Compound; Space group; Case; Method; Remark; Result; experiment
SrPd4Si2; P42/mnm; (001) surface, 9.4 Å film; DFT-PBEsol; -; vacuum work function 3.8 eV; -
SrAuCuGe2; I-4m2; Sn-on-Ge substitution, 1 out of 10; DFT-PBEsol; -; DOS near EF (about ±0.4 eV) 0.329 states/eV per atom; -
Sr2CuNi3Sb4; C222; Ag-on-Ni substitution (5-fold site), 1 out of 9; DFT-HSE06; -; DOS near EF (about ±0.4 eV) 0.354 states/eV per atom; -
CoPd3Si4; Pm; As-on-Si substitution (site 4 of 4), 1 out of 16; DFT-HSE06; doubtful: it includes the strain energy of another functional's geometry; substitution energy E_sub 0.6 eV; -
Zr2Si; P-62m; (10-10) surface plane, d_slab = 19.0 Å; DFT-r2SCAN; -; vacuum work function 3.6 eV; -
RuCuZn2; R-3m; -; DFT-PBEsol; -; calculated band gap 0.0 eV; -
Fe2P2O7; -; (010) surface slab, about 12 Å thick, with cobalt in place of the outermost iron; HISS; -; net spin moment 0.7 μ_B/atom; -
InGa5AlAs7; R3m; neutral As vacancy (site 4 of 7), 42-atom supercell, elemental reference states; DFT-HSE06; doubtful: it includes the strain energy of another functional's geometry; defect formation enthalpy ΔHf 3.7 eV; -
infinite-layer CaCuO2; -; Si-on-Cu substitution, 1 out of 8; DFT-HSE06; -; substitution energy E_sub -6.1 eV; -
TaCrN; P31m; -; SevenNet-0 (machine-learned potential); -; "shear modulus (VRH average) 71.82 GPa; isotropic Young's modulus in the Voigt–Reuss–Hill (VRH) scheme 198.0 GPa; C11 365.9 GPa; C12 239.7 GPa; C13 221.1 GPa; C33 354.4 GPa"; -
AgAl; P4/nmm; (1 0 0) surface plane, d_slab = 4.3 Å; DFT-PBEsol; -; calculated band gap 0.0 eV; -
La2Ag3CuAl4; P-4m2; neutral La-on-Al antisite (site 1 of 3), 40-atom supercell, elemental reference states; PET-MAD-S 1.6 (machine-learned potential); -; defect formation enthalpy ΔHf 1.5 eV; -
MgSn2; R32; Mn-on-Mg substitution, 1 out of 8; rev-vdW-DF2; -; "spin polarisation of the electronic states near the Fermi level -4.17 %; total spin moment ms of the cell 3.425 μ_B; highest spin moment of any atom 3.460 μ_B"; -
full-Heusler Co2FeSi; -; -; DFT-HSE06; -; "DOS near EF (about ±0.4 eV) 0.114 states/eV per atom; spin polarisation of the electronic states near the Fermi level 99.86 %; highest spin moment of any atom 3.314 μ_B"; ordered moment = 2.6 μB (L2_1 full Heusler, for Fe, 300 K, XMCD at L2)
Pb5STe4; C2/m; (010) surface, 4.5 Å film; BEEF-vdW; -; VBM depth below vacuum 4.8 eV; -
BaBOF3; P21/c; Se-on-F substitution (site 2 of 3), 1 out of 24; HISS; doubtful: the cell isn't fully relaxed; "calculated maximum bandgap in the neighbourhood of the Fermi energy 3.926 eV; calculated energy of the lowest unoccupied state relative to the highest occupied state 2.166 eV; total spin moment ms of the cell 1 μ_B; highest spin moment of any atom 0.766 μ_B"; -
Hf4GaAlN2; Amm2; -; DFT-r2SCAN; -; calculated band gap 0.0 eV; -
Mg6Ga5Al; Immm; (0 0 1) surface plane, d_slab = 19.2 Å; DFT-HSE06; doubtful; vacuum work function 3.8 eV; -
Mg2FeRh4Ge; P4/mmm; neutral Ge vacancy, 32-atom supercell, elemental reference states; GAM; doubtful: it includes the strain energy of another functional's geometry; defect formation enthalpy ΔHf 4.7 eV; -
Ta2CSeS; P2/m; -; r2SCAN+D3(BJ); -; "DOS near EF (about ±0.4 eV) 0.230 states/eV per atom; mixing energy relative to Ta2CS2 and Ta2CSe2 in the R-3m structure -0.063 meV per atom"; -
Y2Hf2N3; C2/m; neutral Y vacancy, 35-atom supercell, elemental reference states; DFT-PBEsol; -; defect formation enthalpy ΔHf 4.2 eV; -
TaNb4Si3; C2/c; neutral Ta-on-Nb antisite, 32-atom simulation cell; DFT-r2SCAN; -; "average nearest-neighbor outward relaxation at the defect site -0.003 Å; largest host-atom relaxation distance 0.009 Å"; -
Cd2OSe; Cmc21; (1 0 0) surface plane, d_slab = 9.3 Å; DFT-PBEsol; -; VBM depth below vacuum 5.5 eV; -
LuScO3; Pnma; (100) surface, 5.6 Å film; DFT-HSE06; -; VBM depth below vacuum 6.6 eV; -
Sc4RhPd2Ga; R-3m; In-on-Ga substitution, 1 out of 4; vdW-DF; -; DOS near EF (about ±0.4 eV) 0.658 states/eV per atom; -
ε-InSe; P-6m2; Na-on-Se substitution (site 2 of 2), 1 out of 16; HSE06+D3(BJ); doubtful; "calculated maximum bandgap in the neighbourhood of the Fermi energy 0.578 eV; total spin moment ms of the cell 0.500 μ_B; highest spin moment of any atom 0.047 μ_B"; undoped InSe (P-6m2): band gap = 1.31 eV (4 K, near-band-edge photoluminescence peak)
Sc2InAl3N6; P-3m1; Si substituting for Al (site 2 of 2), 1 in 12; DFT-r2SCAN; -; substitution energy E_sub 2.4 eV; -
Ti3Ir; Immm; (0 1 0) surface plane, d_slab = 6.6 Å; DFT (LDA); -; DOS near EF (about ±0.2 eV) 1.566 states/eV per atom; -
ScInO; R-3m; (10-11) surface plane, d_slab = 5.9 Å; DFT-HSE06; -; calculated band gap 0.0 eV; -
CaRh2Ge2; I4/mmm; (1 0 0) surface plane, d_slab = 4.1 Å; r2SCAN+rVV10; -; vacuum work function 4.3 eV; -
Ni9Hf7Ti2; Cm; -; DFT-PBEsol; -; DOS near EF (about ±0.4 eV) 1.026 states/eV per atom; -
NaLiCuF6; P312; (11-20) surface plane, d_slab = 5.0 Å; DFT-PBEsol; -; calculated band gap 1.1 eV; -